First-principles data

Compound  Theory  Formation energy [eV/atom]  experimental value
tetragonal terbium phosphate  DFT (PBE)  -3.01  formation enthalpy -1969 kJ/mol (powder, 298.15 K, oxide-melt solution calorimetry)